First-principles data

Formula  Symmetry  Functional  Remark  Result  experimental value
NaLiHSiB3O8  P21/c  BEEF-vdW  -  V/N 10.3 A^3/atom  volume = 9.90 Å³/atom (298 K, diffraction)
cadmium scandium sulfide (CdSc2S4)  Fd-3m  revTPSS  -  V/N 22.4 A^3/atom  -
rutile-type CoF2  -  BLYP  -  V/N 12.4 A^3/atom  volume = 11.69 Å³/atom (diffraction)
sodium aluminum germanide (NaAlGe)  P4/nmm  BEEF-vdW  -  V/N 21.6 A^3/atom  volume = 21.46 Å³/atom (diffraction)
cesium copper iodide (Cs3Cu2I5)  Pnma  BLYP  it relaxed far from the starting structure  lattice parameter a 10.965 Å; lattice constant b 12.085 Å; unit-cell parameter c 15.698 Å  a = 10.174, b = 11.653, c = 14.362 Å (diffraction, on the paper's own axes)
Tl4PbTe3  I4/mcm  r2SCAN+rVV10  -  energy required to separate the solid into free neutral atoms 2.90 eV atom⁻¹  -
CsCl-type CsI  -  optB88-vdW  -  E_form -1.68 eV atom⁻¹  formation enthalpy = -337 kJ/mol (298 K)
LaOBr  P4/nmm  MS2  -  E_form -3.11 eV atom⁻¹  -
TeCl4  C2/c  revPBE+D3  -  lattice parameter a 16.799 Å; lattice constant b 10.515 Å; unit-cell parameter c 14.994 Å; β angle 116.74 degrees  -
C  Fd-3m  revPBE+D3  -  TO phonon frequency at Γ 1314 cm-1; long-wavelength LO phonon frequency ωLO 1314 cm-1  zone-centre TO phonon = 1332 cm⁻¹ (diamond, 12C isotope, Raman), zone-centre LO phonon = 1332 cm⁻¹ (diamond)
full-Heusler GaVCo2  -  MS2  -  E_form -0.40 eV atom⁻¹  formation enthalpy = -113 kJ/mol (at 298 K, by direct synthesis calorimetry)
Ag2KSbS3  P-1  DFT-PBE  -  V/N 26.0 A^3/atom  volume = 24.70 Å³/atom (293 K, diffraction)